DFT results

monoclinic Zr4CN [P2/c, monoclinic]; DFT (LDA); V/N: 16 A^3/atom
monoclinic ordered In0.25Ga0.5Al0.25P [Pm, monoclinic]; DFT-PBE; V/N: 22 A^3/atom
Ni8Ge3Si [Pmm2]; DFT-PBEsol; V/N: 11 A^3/atom
trigonal In2GaP3 [P3m1, trigonal]; MACE-MPA-0 (machine-learned potential); V/N: 25 A^3/atom
ZnO (zinc oxide); RPBE; V/N: 13 A^3/atom [experimental value: volume = 11.90 Å³/atom (293 K, diffraction)]
MoPI [P-6m2], at 3 GPa; PBE+D3(BJ); V/N: 19 A^3/atom
IrRhCo2 [R-3m]; SevenNet-0 (machine-learned potential); V/N: 13 A^3/atom
pseudobrookite ferric titanate, ε_biax = +1.5% in the (100) plane; CHGNet 0.3.0 (machine-learned potential); V/N: 12 A^3/atom [experimental value: unstrained Fe2TiO5 (Cmcm): volume = 11.32 Å³/atom (diffraction)]
211 MAX phase Nb2AlC; PET-OMat-S (machine-learned potential); V/N: 15 A^3/atom
rhombohedral Hf4TiCN4 [R3m, rhombohedral], ε_biax = -4.5% in the (0001) plane; DFT-PBEsol; V/N: 11 A^3/atom
hcp cobalt; CHGNet 0.3.0 (machine-learned potential); V/N: 11 A^3/atom [experimental value: volume = 11.08 Å³/atom (diffraction)]
Co2PtSi6 [Immm]; PET-OMat-S (machine-learned potential); V/N: 14 A^3/atom
fcc Ir [Fm-3m], at 12 GPa; MEAM (force field); V/N: 14 A^3/atom [experimental value: Ir (Fm-3m) at ambient pressure: volume = 14.15 Å³/atom (diffraction)]
SiGe3 [Cm]; GFN1-xTB (tight binding); V/N: 24 A^3/atom
InGaZnO4 [R3m], +0.75% uniaxial strain along [1-100]; DFT-PBE; V/N: 12 A^3/atom
sphalerite-type cadmium selenide, ε_biax = -1% in the (001) plane; r2SCAN+rVV10; V/N: 28 A^3/atom [experimental value: unstrained CdSe (P63mc): volume = 28.05 Å³/atom (diffraction)]
alpha-GaPO4 [P3121], at 16 GPa; DFT-r2SCAN; V/N: 10 A^3/atom [experimental value: GaPO4 (P3121) at ambient pressure: volume = 12.74 Å³/atom (293 K, diffraction)]
Na2WO4 [Fd-3m]; DFT-PBE; V/N: 14 A^3/atom [experimental value: volume = 13.59 Å³/atom (298 K, diffraction)]
rhombohedral Cr2FeCoO6 [R3, rhombohedral], ε_biax = -1% in the (11-20) plane; DFT-PBEsol; V/N: 9 A^3/atom
rocksalt zirconium nitride; DFT-PBEsol; V/N: 12 A^3/atom [experimental value: volume = 11.99 Å³/atom (diffraction)]
hexagonal Ru9Pt [P-6m2, hexagonal], at 4.5 gigapascals; GFN1-xTB (tight binding); V/N: 14 A^3/atom
orthorhombic LiIrAu [Imma, orthorhombic], uniaxial strain ∥ [100]: -1.2%; DFT-PBEsol; V/N: 17 A^3/atom
tetragonal ZrCoAs [P4/nmm, tetragonal]; RPBE; V/N: 18 A^3/atom
trigonal MoReS2Se2 [P3m1, trigonal]; optB88-vdW; V/N: 19 A^3/atom
tetragonal ordered CuIn0.5Al0.5S2 [I-4, tetragonal], ε_biax = +2% in the (001) plane; DFT-PBE; V/N: 21 A^3/atom
Cd5HgS3Te3 [P3m1]; MACE-MPA-0 (machine-learned potential); V/N: 32 A^3/atom
cubic perovskite rubidium lead trichloride [Pm-3m, cubic], at 0.5 gigapascals; PET-OMat-S (machine-learned potential); V/N: 36 A^3/atom
rhombohedral ordered Hg0.75Zn0.25Se0.25Te0.75 [R3m, rhombohedral]; AM05; V/N: 31 A^3/atom
MoIr [P-6m2]; DFT-r2SCAN; V/N: 15 A^3/atom [experimental value: MoIr (Pmma): volume = 14.64 Å³/atom (diffraction)]
NaCl-type yttrium monoselenide, ε_biax = -2% in the (001) plane; DFT-PBEsol; V/N: 22 A^3/atom [experimental value: unstrained YSe (Fm-3m): volume = 23.19 Å³/atom (diffraction)]
hexagonal HfMoN2 [P-6m2, hexagonal]; DFT (LDA); V/N: 10 A^3/atom
rhombohedral ordered Ga0.5Al0.5N [R-3m, rhombohedral], ε_biax = -1% in the (0001) plane; PET-MAD-S 1.6 (machine-learned potential); V/N: 9 A^3/atom